Calculated properties

As measured, MoAl5 (P6322) has a volume of 15.43 Å³/atom (diffraction). At the DFT (PBEsol) level, MoAl5 (space group P6322) shows a volume of 15 Å³ per atom.

At the PBE+D3(BJ) level, the (11$\bar{2}$0) facet of rhombohedral GaTlPAs (space group R3m) (8.3 Å thin film) (remark: doubtful: it includes the strain energy of another functional's geometry) shows a surface energy of 0.7 J/m².

According to PET-OMat-S (machine-learned potential), the (11$\bar{2}$0) facet of trigonal NiPdCo (space group P3m1) (5.2 Å thin film) has a surface energy of 1.9 J/m².

At the SevenNet-l3i5 (machine-learned potential) level, the (100) surface of HfZrO4 (space group Pmmn) (3.6 Å film) shows a surface energy of 0.8 J/m².

At the PET-OMAD-S (machine-learned potential) level, MoSiC2 (space group R3m) shows a shear modulus (Hill average) of 84.68 GPa, a Young's modulus (Hill average) of 224.6 GPa, an elastic constant C11 of 333.1 GPa, an elastic constant C12 of 132.3 GPa, an elastic constant C13 of 148.8 GPa and an elastic constant C33 of 431.1 GPa.

In experiments on WS2 (R3m), the ionisation energy is 5.74 eV (film, 1 layer). According to PBE0@PBE, an ultrathin sheet of 2H-tungsten disulfide (space group P6$_3$/mmc) (layer number N = 1) has an ionization potential of 6.3 eV.

At the DFT (PBE) level, the (001) facet of monoclinic PdSeS (space group P2$_1$/c) (5.8 Å thin film) shows an ionization potential of 5.2 eV.

According to PET-MAD-S 1.6+D3(BJ) (machine-learned potential), a sheet of WMoS2Se2 (space group Cm) (2 layers) has a cleavage energy of 0.5 J/m².

At the optB88-vdW level, Sn2GeSi11C2 (space group Cm) (remark: doubtful: it includes the strain energy of another functional's geometry) shows a formation energy of 0.4 eV per atom.

At the RPBE level, a film with its surfaces parallel to the (311) planes of rhodium (thickness ≈ 11 Å) shows a work function of 4.5 eV.

According to HSEsol, Cd substituting for In (4-fold site) in In2GaAlO6 (space group Cm) (1 in 6) has a theoretical widest gap near the Fermi level of 2.486 eV, a theoretical gap between filled and empty levels of 0.479 eV, a net spin moment of the cell of 1 μB and a largest spin moment on one atom of 0.337 μB.

According to DFT (PBEsol), the (100) facet of monoclinic Ag$_3$LiCl$_4$ (space group C2/m) (19.1 Å thin film) (remark: doubtful: it includes the strain energy of another functional's geometry) has a surface energy of 0.2 J/m².

At the DFT (PBEsol) level, tetragonal CdMg$_4$S$_5$ (space group I$\bar{4}$m2) shows a theoretical band gap of 2.6 eV.

According to r2SCAN+D3(BJ), an ultrathin sheet of orthorhombic Ti$_4$N$_4$Cl$_3$Br (space group Fmm2) (layer number N = 1) (remark: doubtful) has an ionization potential of 6.8 eV.

At the DFT-LDA level, an ultrathin sheet of monoclinic ZnMgBr$_4$ (space group C2/m) (3-layer slab) shows an ionization potential of 7.4 eV.

According to r2SCAN meta-GGA, the (100) facet of tetragonal WNbO$_4$ (space group P$\bar{4}$2$_1$m) (4.9 Å thin film) has a work function of 4.6 eV.